formula	space group	case	functional	remark	result	measured
trigonal MgSiN2	P3m1, trigonal	-	GGA-PBE	-	calculated smallest direct gap 1.614 eV	MgSiN2 (Pna21): smallest direct gap 6.35 eV (film, optical transmittance)
orthorhombic KLiAu2S2	Amm2, orthorhombic	-	r2SCAN+D3(BJ)-ATM	-	calculated band gap 2.13 eV	-
hedenbergite (CaFeSi2O6)	-	spins antiparallel between neighbouring (001) planes	GGA-PBE	-	largest spin moment on one atom 3.769 μB	-
orthorhombic Pd3Cu	Cmmm, orthorhombic	(001) biaxial strain, ε = +0.8%	GGA-PBEsol	-	density of states within about 0.2 eV of the Fermi level 1.124 states/eV per atom; mean Fermi velocity 3.335 10⁵ m/s; mean in-plane stress, positive in tension 2.506 GPa	-
orthorhombic Sr2OCl2	Cmmm, orthorhombic	-	PET-OMAD-S (machine-learned potential)	-	volume 23.2 Å³ per atom	-
orthorhombic K4Ag2AsBi	Amm2, orthorhombic	-	PET-MAD-S 1.6+D3(BJ) (machine-learned potential)	-	shear modulus (Hill average) 8.30 GPa; Young's modulus (Hill average) 21.99 GPa; Poisson's ratio (Hill average) 0.325; longitudinal speed of sound in a polycrystal 2.726 km/s; transverse speed of sound in a polycrystal 1.388 km/s; elastic Debye temperature 146.4 K	-
tetragonal TiTaCo6	P4/mmm, tetragonal	uniaxial [100] strain of +2.4%	EAM (force field)	-	volume 12.5 Å³ per atom	-
WMoN2	Pmm2	+2% uniaxial strain along [100]	revTPSS	doubtful: the average over energy may be far from the value at the Fermi level itself, and can even change the other way	density of states within about 0.2 eV of the Fermi level 0.536 states/eV per atom	-